{"compound": "SnPbO3", "space_group": "#38", "system": "(001)-plane biaxial strain: -2.4%", "method": "HSE06", "calculated energy gap [eV]": 3.19, "experiment": "unstrained SnPbO3 (Fd-3m): band gap = 2.8 eV (powder, UV-vis diffuse reflectance)"}
{"compound": "In2Al2PSb3", "space_group": "R3m", "method": "r2SCAN", "calculated energy gap [eV]": 0.00}